First-principles data

Within r2SCAN meta-GGA, NbW2CoB3 (Cmcm) is found to have a computed band gap of 0.00 eV.
Li3Y3SnF16 (P-4) was studied in HSE06 hybrid DFT, where its computed band gap equals 7.75 eV.
Within HSE06 hybrid DFT, NaLiRuNbO6 (Pc) is found to have a computed band gap of 1.64 eV.
Within HSE06 hybrid DFT, Cs4(CN)Br3 (Aem2) is found to have a computed band gap of 5.78 eV.
Within PBE0, silicon(IV) oxide (I-42d) is found to have a computed band gap of 8.46 eV. Experimentally, SiO2 (hexagonal, P3121) has a band gap of 8.9 eV (direct).
Within HSE06 hybrid DFT, LiMnGaF6 (P321) is found to have a computed band gap of 5.43 eV.
YTa3N6 (Ia-3) was studied in r2SCAN meta-GGA, where its computed band gap equals 0.06 eV.
Within r2SCAN+rVV10, CuAu5Se3 (P1) is found to have a computed band gap of 0.00 eV.
ZnMo2O5 (Cm) was studied in r2SCAN meta-GGA, where its computed band gap equals 0.55 eV.
SrLaFeRuO6 (P21) was studied in HSE06 hybrid DFT, where its computed band gap equals 1.04 eV.
Within HSE06 hybrid DFT, Nd2CuRuO6 (P21/c) (remark: 4f levels left out) is found to have a computed band gap of 1.29 eV.
LuTaRu4Sn2 (R-3m) was studied in r2SCAN meta-GGA, where its computed band gap equals 0.00 eV.
ScGaTiO5 (Pnma) (no spin) was studied in r2SCAN+U, where its computed band gap equals 3.63 eV.
Within r2SCAN+U, KFe2OF5 (P4/mmm) is found to have a computed band gap of 3.30 eV.
Cu2P2O7 (P-1) was studied in HSE06 hybrid DFT, where its computed band gap equals 3.89 eV.
Within r2SCAN meta-GGA, ScMg2Si2 (P21/m) is found to have a computed band gap of 0.00 eV.
Within HSE06 hybrid DFT, Mg5Be7As8 (C2/m) is found to have a computed band gap of 1.02 eV.
Within r2SCAN+rVV10, AlZr2Se6 (P21/m) is found to have a computed band gap of 0.34 eV.
TlAuS2 (P4/mbm) was studied in HSE06 hybrid DFT, where its computed band gap equals 0.59 eV.
Ra2SiO4 (C2/c) was studied in r2SCAN meta-GGA, where its computed band gap equals 4.00 eV.
Within r2SCAN+rVV10, Ni3V5Te8 (Pm) is found to have a computed band gap of 0.00 eV.
PbSn6GeS8 (R3) was studied in HSE06 hybrid DFT, where its computed band gap equals 1.82 eV.
Within HSE06 hybrid DFT, boric oxide (Cc) is found to have a computed band gap of 10.27 eV. In experiments on B2O3 (amorphous), the optical gap is 7.2 eV (UV absorption edge).
Within G0W0 with spin-orbit coupling, bismuth zinc titanate (P1) is found to have a computed band gap of 4.55 eV.
Within r2SCAN meta-GGA, Mo2Co3Si (P63/mmc) is found to have a computed band gap of 0.00 eV.
SrScSiBO6 (P21/c) was studied in r2SCAN meta-GGA, where its computed band gap equals 4.99 eV.
LaCu2Au4 (P212121) was studied in r2SCAN meta-GGA, where its computed band gap equals 0.00 eV.
Within HSE06 hybrid DFT, BiRuO3(OH)2 (Cc) is found to have a computed band gap of 1.61 eV.
Within r2SCAN+rVV10, TiMn3RuP4 (Pnma) is found to have a computed band gap of 0.00 eV.
dibismuth tritelluride (Immm) was studied in r2SCAN+rVV10 (remark: without spin-orbit coupling), where its computed band gap equals 0.06 eV. Measurements on Bi2Te3 (rhombohedral tetradymite, R-3m) find a band gap of 0.17 eV.
Within HSE06 hybrid DFT, Cs2AgAlAs2 (P42/m) is found to have a computed band gap of 1.94 eV.
MgBe12C5N2 (R-3m) was studied in HSE06 hybrid DFT, where its computed band gap equals 2.29 eV.